{"formula": "monoclinic ordered Hf0.5Zr0.5Se2", "sg": "#11", "case": "-1% uniaxial strain along [100]", "xc": "DFT-PBEsol", "effective mass of electrons [m_e]": 0.34}
{"formula": "cubic CaF2", "case": "-2.4% biaxial strain in the (001) plane", "xc": "DFT-PBEsol", "remark": "without LO-TO splitting", "highest-frequency Γ mode without LO–TO splitting [cm^-1]": 349, "observed": "unstrained CaF2 (fluorite, Fm-3m): highest zone-centre phonon = 323 cm⁻¹ (single crystal, 300 K, Raman spectroscopy)"}
{"formula": "orthorhombic AuAg9In2", "sg": "#65", "xc": "PET-OMAD-S (machine-learned potential)", "remark": "without LO-TO splitting", "highest-frequency Γ mode without LO–TO splitting [cm^-1]": 163}
{"formula": "GeSSe", "case": "sheet, +4% biaxial strain in its plane", "xc": "WC", "remark": "doubtful", "VBM depth below vacuum [eV]": 6.76}
{"formula": "orthorhombic CoB", "sg": "#62", "case": "-3.6% uniaxial strain along [100], other dimensions held", "xc": "DFT-PBEsol", "mean nearest-neighbor separation [angstrom]": 1.940, "distance from boron to the closest atom in its first coordination shell [angstrom]": 1.851, "maximum distance from B to its first-shell neighbors [angstrom]": 2.091}
{"formula": "cubic Ni2TiAl", "sg": "#225", "xc": "DFT-PBEsol", "theoretical density [g/cm³]": 6.455, "mean nearest-neighbor separation [angstrom]": 2.523, "lattice parameter a [angstrom]": 5.826, "average distance from the Ti site to its 8 nearest neighbors [angstrom]": 2.523, "observed": "density = 6.38 g/cm³ (DO3), a = 5.87 Å (Cu2AlMn type (L21))"}
{"formula": "WO3", "sg": "P4/nmm", "case": "+2% uniaxial strain along [110]", "xc": "DFT-PBEsol", "average Poisson strain [%]": -0.329}
{"formula": "orthorhombic Co4Ni3Cu", "sg": "#47", "case": "+3% uniaxial strain along [010]", "xc": "optB86b-vdW", "net magnetization [μ_B/atom]": 1.05}
{"formula": "tetragonal ZnGeSi2N4", "sg": "#82", "case": "-2% uniaxial strain along [001]", "xc": "DFT-PBEsol", "lattice parameter a [angstrom]": 4.726, "lattice parameter c [angstrom]": 7.969, "theoretical density [g/cm³]": 4.669, "mean nearest-neighbor separation [angstrom]": 1.855, "distance from germanium to the closest atom in its first coordination shell [angstrom]": 2.258, "maximum distance from Ge to its first-shell neighbors [angstrom]": 2.258}
{"formula": "tetragonal K2SnBr6", "sg": "#128", "case": "+2% uniaxial strain along [100]", "xc": "DFT-PBE", "elastic strain energy [meV per atom]": 0.343, "stress along the uniaxial loading direction (positive for tension) [GPa]": 0.171}
{"formula": "CdHgSe2", "sg": "P3m1", "xc": "Stillinger-Weber (force field)", "volume per atom [Å³/atom]": 27.9}
{"formula": "orthorhombic Ta2O5", "sg": "#65", "xc": "DFT-PBE", "remark": "doubtful", "ε(0)": 248.1, "observed": "Ta2O5 (phase not stated): static permittivity = 26 (approximate)"}
{"formula": "half-Heusler HfNiSi", "case": "at 16 GPa", "xc": "DFT-PBEsol", "volume per atom [Å³/atom]": 14.5}
{"formula": "hexagonal TiMoTe4", "sg": "#187", "case": "+2.25% shear strain between [1-100] and [11-20]", "xc": "DFT-r2SCAN", "computed E_g [eV]": 0.00}
{"formula": "VCoSi", "sg": "F-43m", "xc": "vdW-DF2", "direction-averaged hole mass m_h (harmonic mean) [m_e]": 0.635}
{"formula": "GeSb2Te4", "sg": "I-4m2", "xc": "DFT-PBEsol", "ΔH_f [eV atom⁻¹]": -0.03, "observed": "GeSb2Te4 (phase not stated): formation enthalpy = -92 kJ/mol"}
{"formula": "orthorhombic Cs2SnBr3I3", "sg": "#42", "case": "-1.2% biaxial strain in the (100) plane", "xc": "HSE06@PBE", "computed E_g [eV]": 1.33, "observed": "unstrained Cs2SnBr3I3 (cubic, Fm-3m): band gap = 1.43 eV"}
{"formula": "orthorhombic HfSn2SiO8", "sg": "#65", "case": "-1.5% biaxial strain in the (001) plane", "xc": "DFT-PBEsol", "lowest Γ-point phonon frequency excluding acoustic modes (imaginary reported as negative) [cm^-1]": -26.59, "one-third of the trace of the high-frequency dielectric tensor": 4.372, "directionally averaged long-wavelength refractive index": 2.091}
{"formula": "trigonal ordered Mg0.5Zn0.5O", "sg": "#156", "xc": "DFT-PBE", "computed E_g (direct) [eV]": 1.834, "observed": "Mg0.5Zn0.5O (alloy, P63mc): band gap = 4.5 eV (film)"}
{"formula": "Mg2Zn3O5", "sg": "Imm2", "xc": "DFT-PBEsol", "direction-averaged hole mass m_h (harmonic mean) [m_e]": 1.208, "G_H [GPa]": 41.54, "polycrystalline Young's modulus (Hill) [GPa]": 113.0, "Poisson's ratio from the Hill-averaged bulk and shear moduli": 0.360, "speed of sound (longitudinal, polycrystalline) [km/s]": 6.470}
{"formula": "AlN", "sg": "Fm-3m", "case": "at 1.5 GPa", "xc": "GW (G0W0@PBE)", "computed E_g [eV]": 6.15, "observed": "AlN (adamantine, P63mc) at ambient pressure: band gap = 6.2 eV (300 K)"}
{"formula": "cubic Cu", "sg": "#225", "xc": "DFT-PBE", "D(E) averaged from about 0.2 eV below to about 0.2 eV above E_F [states/eV per atom]": 0.304, "mean magnitude of the group velocity on the Fermi surface [10⁵ m/s]": 10.89, "G_H [GPa]": 50.70, "polycrystalline Young's modulus (Hill) [GPa]": 135.6, "elastic tensor component C11 [GPa]": 174.5, "elastic tensor component C12 [GPa]": 121.9, "observed": "shear modulus = 46 GPa (298 K, annealed), Young's modulus = 129.8 GPa (isotropic), C11 = 168.3 GPa (single crystal, 298 K), C12 = 121.4 GPa (fcc)"}
{"formula": "orthorhombic NbWO4", "sg": "#65", "case": "+2.4% biaxial strain in the (001) plane", "xc": "PET-MAD-S 1.6 (machine-learned potential)", "volume per atom [Å³/atom]": 11.7}
{"formula": "orthorhombic FeCuBC", "sg": "#38", "xc": "DFT (LDA)", "remark": "not the ground state", "computed E_g [eV]": 0.00}